Q: What does PBEsol give for pre-perovskite PbTiO3 (I4/m) (at 20 GPa)?
A: The atomic volume is 12 A^3/atom.
As measured, PbTiO3 (I4/m) at ambient pressure has a volume of 14.65 Å³/atom (293 K, diffraction).

Task: estimate the rVV10 result for C2H10BN (P21/c) (at 1.5 GPa).
Answer: atomic volume 7 A^3/atom